Calculated properties

[r2SCAN] TaVN2 (P63/mmc): modulus of rigidity = 196 GPa, tensile modulus = 483 GPa
[HSE06] Li9SbAs2 (P-3m1): theoretical minimum direct band gap = 2.45 eV, theoretical density = 3.04 g cm⁻³
[r2SCAN+U] Sr2MnGaO5 (P4/mmm): volume per atom = 13 A^3/atom [experiment: Sr2MnGaO5 (Ima2): volume 13.32 Å³/atom (diffraction)]
[r2SCAN] LiCrN2 (I-42d): formation enthalpy = -0.6 eV/atom
[r2SCAN] RbTaO3 (C2/m): formation enthalpy = -2.8 eV/atom
[the free ion's multiplets] RbEuO2 (R-3m): free-ion μ_eff of the f ion at room temperature = 3.1 Bohr magnetons
[an optimally tuned hybrid (PBE-based)] Cu2MoSe4 (I-42m): tuned short-range exact-exchange mixing parameter = 21.3 %, Wannier spread Ω of the orbital used for tuning = 2.88 Å²
[r2SCAN+rVV10] MnIrP (P4/nmm): total magnetic moment per atom = 0.0 μB/atom
[HSE06] Cs3Ca2Br7 (I4/mmm): theoretical bandgap energy = 5.6 eV
[r2SCAN] BaSc2OF6 (Cmmm): modulus of rigidity = 38 GPa, tensile modulus = 101 GPa
[HSE06] HgZnTe2 (I-42d): theoretical minimum direct band gap = 1.05 eV
[r2SCAN] AgNbO3 (R3c): theoretical density = 6.73 g cm⁻³, E_hull (compound itself excluded from the hull) = 15 meV atom⁻¹, E_coh per atom = 5.64 eV/atom [experiment: AgNbO3 (phase not stated): density 6.8 g/cm³ (theoretical (X-ray) density)]